Calculated properties

PdNiY2As2 (Pmc2_1, no. 26), +0.8% uniaxial strain along [010] by r2SCAN → volume 19.2 Å³/atom
SrLi2GeSe4 (I-42m, no. 121), at 1 GPa by SCAN → volume 23.6 Å³/atom
3R-NbS2 (R3m) by optPBE-vdW → elastic constant C13 6.22 GPa, elastic constant C33 39.10 GPa, elastic constant C44 6.52 GPa, Poisson's ratio (Hill average) 0.283
CuPdRh6 (C2/m, no. 12), +0.75% biaxial strain in the (001) plane by HISS → theoretical band gap 0.00 eV
Sc4RhCu2In (R-3m) by PET-OMat-S (machine-learned potential) (remark: without LO-TO splitting) → highest zone-center phonon frequency 234 cm-1
1T-PtS2 (P-3m1, no. 164), +1% biaxial strain in the (10-10) plane by HSE06+D3 → theoretical band gap 1.36 eV; vs lab value: unstrained PtS2 (P-3m1): band gap 0.95 eV (layer-type structure)
Pd2Co2SbAs (P4mm, no. 99) by SevenNet-l3i5 (machine-learned potential) → volume 15.1 Å³/atom
MgAgPS2O2 (C2, no. 5) by WC → theoretical band gap 2.27 eV
V2ZnMgO6 (Amm2, no. 38), spins up-up-down by HSE06 → theoretical band gap 3.98 eV
SnAg3 (Fm-3m, no. 225), on the lattice of Pd3Sn by HSE06 → density of states within about 0.2 eV of the Fermi level 0.162 states/eV per atom, mean Fermi velocity 16.55 10⁵ m/s
Al8Ru2Ni3Rh3 (P4/mmm, no. 123), P4/mmm order with 83% unlike pairs by HSE06 (remark: doubtful: it includes the strain energy of another functional's geometry) → formation energy -1.00 eV/atom
CoTa8 (I4/mmm, no. 139), -1% biaxial strain in the (001) plane by r2SCAN → volume 17.0 Å³/atom
Ga4Ru2TaTi (P4mm, no. 99) by PET-OMat-S (machine-learned potential) (remark: without LO-TO splitting) → highest zone-center phonon frequency 243 cm-1
1T-VSe2 by LDA → net magnetic moment 0.15 μB/atom
Re2Nb2STe7 (P3m1, no. 156) by r2SCAN+rVV10 → formation energy -0.28 eV/atom
Ga2Pt2ScIn (P-3m1, no. 164) by HSE06 → theoretical band gap 0.00 eV
AlAuZr2 (I4/mmm, no. 139) by r2SCAN → density of states within about 0.2 eV of the Fermi level 0.914 states/eV per atom, mean Fermi velocity 4.115 10⁵ m/s
IrRuMoO6 (P-3m1, no. 164) by PBEsol → volume 9.5 Å³/atom
rhombohedral double perovskite TaBiBa2O6, at 9 GPa by PBEsol → lowest optical phonon at the zone centre (negative if imaginary) 30.68 cm⁻¹, mean electronic relative permittivity 5.739, long-wavelength refractive index (mean over directions) 2.396, birefringence (extraordinary less ordinary index) -0.032
Ti2SnSe6 (C2/m) by r2SCAN+rVV10 → theoretical band gap 0.16 eV
NiLaO6Br (P312, no. 149), spins parallel by HSE06 → largest spin moment on one atom 1.678 μB
Na5HF4 (C2/m, no. 12) by r2SCAN → formation energy -2.45 eV/atom
K2AsGeH (P2_1/m, no. 11), on the lattice of Rb2AsGeH by r2SCAN+rVV10 → mean distance to the nearest neighbour 2.276 Å, mean distance from the K site to its first shell of neighbours 2.737 Å
TaLaP2 (R-3m, no. 166) by PBEsol → bulk modulus 128 GPa
SiS2 (P6_322, no. 182) by MVS → hole mass (harmonic mean over directions) 0.844 m_e
GaFe4Sc (F-43m, no. 216), spins parallel by PBEsol → lattice constant a 6.712 Å, density 7.425 g/cm³, mean distance to the nearest neighbour 2.498 Å
GeH2Br2 (C2/m, no. 12), on the lattice of GeH2Cl2 by MS0 (remark: doubtful) → hole mass (harmonic mean over directions) 1.569 m_e
AgAuHf2 (Pmma, no. 51) by r2SCAN → theoretical band gap 0.00 eV
wurtzite InAs (P63mc) by HSE06 → theoretical band gap 0.19 eV; vs lab value: InAs (wurtzite, P63mc): band gap 0.44 eV (nanostructure, 300 K, polarized photocurrent spectroscopy)
HfO2 (Pca2_1, no. 29), +1.12% shear strain between [010] and [001] by r2SCAN → energy relative to the unstrained cell 0.425 meV/atom, shear stress 1.090 GPa
MnCd3S3Se (Amm2, no. 38) by PBEsol+SOC → net magnetic moment 0.62 μB/atom
BiIn2O5 (C2/c, no. 15) by PBEsol → density of states within about 0.4 eV of the Fermi level 0.264 states/eV per atom